Computed values

PET-OMat-S (machine-learned potential) run on K2PtBr4 in P4/mmm, +0.8% biaxial strain in the (001) plane (remark: without LO-TO splitting) finished: top optical phonon = 220 cm⁻¹ [measured: unstrained K2PtBr4 (P4/mmm): highest zone-centre phonon = 232 cm⁻¹ (vibrational spectroscopy)]
GGA-PBE run on CaF2-type nickel disilicide, (001) in-plane biaxial strain of -1.2% (remark: without LO-TO splitting) finished: top optical phonon = 328 cm⁻¹
GGA-PBE run on ReO3 (rhenium trioxide) in P6322, #182 (remark: without LO-TO splitting) finished: top optical phonon = 880 cm⁻¹
GGA-PBEsol run on polar orthorhombic hafnia in Pca21, #29, uniaxially strained by -1% along [100] (remark: without LO-TO splitting) finished: top optical phonon = 738 cm⁻¹ [measured: unstrained HfO2 (P21/c): highest zone-centre phonon = 773 cm⁻¹ (Raman scattering)]
GGA-PBE run on KAu3O2 (potassium gold oxide) in P-3m1, #164 (remark: without LO-TO splitting) finished: top optical phonon = 524 cm⁻¹
PET-OMat-S+D3(BJ) (machine-learned potential) run on Cd2PI in R3m, #160, (0001) in-plane biaxial strain of -1.5% (remark: without LO-TO splitting) finished: top optical phonon = 297 cm⁻¹
GGA-PBE run on CdSe (cadmium selenide) in P63/mmc, #194 (remark: without LO-TO splitting) finished: top optical phonon = 149 cm⁻¹
GFN1-xTB (tight binding) run on NaAg4Cl5 (sodium silver chloride) in C2/m, #12 (remark: without LO-TO splitting) finished: top optical phonon = 220 cm⁻¹
SevenNet-l3i5 (machine-learned potential) run on Al2O3 (aluminum oxide) in R3m, #160, (0001) in-plane biaxial strain of +1.5% (remark: without LO-TO splitting) finished: top optical phonon = 757 cm⁻¹ [measured: unstrained Al2O3 (corundum, R-3c): highest zone-centre phonon = 751 cm⁻¹ (ceramic, Raman backscattering)]
LDA run on WC-type NbN in P-6m2, +1% biaxial strain in the (0001) plane, other dimensions held (remark: without LO-TO splitting) finished: top optical phonon = 541 cm⁻¹
GGA-PBEsol run on Mg3P2 (magnesium phosphide) in P-3m1, #164, (0001) in-plane biaxial strain of -0.5% (remark: without LO-TO splitting) finished: top optical phonon = 344 cm⁻¹
SevenNet-0 (machine-learned potential) run on SnGeC8 in R3m, #160 (remark: without LO-TO splitting) finished: top optical phonon = 1533 cm⁻¹